## Pb2GaNbO6 in Amm2
r²SCAN results
calculated electronic band gap: 2.6 eV

## Li3Fe3PdO8 in R-3m, +1.6% biaxial strain in the (0001) plane, other dimensions held
LDA results
calculated electronic band gap: 0.0 eV

## AgAuCuSn in P3m1
revTPSS results
calculated electronic band gap: 0.0 eV

## wurtzite AlN in P63mc, uniaxial ε_[1-100] = +1%, ε⊥ = 0
HSE06@PBE results
calculated electronic band gap: 5.4 eV
experiment: unstrained AlN (P63mc): band gap 6.28 eV

## AlB5N4P2 in Cm, at 2 GPa
PBE0@PBE results
calculated electronic band gap: 2.0 eV

## w-BN in P63mc, +1.5% isotropic strain within the (0001) plane
GGA-PBEsol results
calculated electronic band gap: 5.1 eV
experiment: unstrained BN (phase not stated): band gap 6.0 eV (indirect)

## Cs4TiSnCl12 in P4/mmm, at 0.5 GPa
LDA results
calculated electronic band gap: 2.2 eV

## B2 RbI
HSEsol results
calculated electronic band gap: 4.2 eV
experiment: RbI (Fm-3m): optical gap 5.7 eV (lowest absorption peak)

## InGa2AlO6 in R3, uniaxial [1-100] strain of -1.5%
LDA results
calculated electronic band gap: 2.9 eV

## ScPtSb in F-43m, cell parameters taken from ScNiSb
GW (G₀W₀@PBE) results
calculated electronic band gap: 1.1 eV

## NiZn in P4/mmm, cell parameters taken from PdZn
GGA-PBEsol results
calculated electronic band gap: 0.0 eV

## ZrSiS in P4/nmm, +1% isotropic strain within the (001) plane
r²SCAN results
calculated electronic band gap: 0.0 eV
experiment: unstrained ZrSiS (tetragonal layered, P4/nmm): band gap 0 eV (metallic, no gap)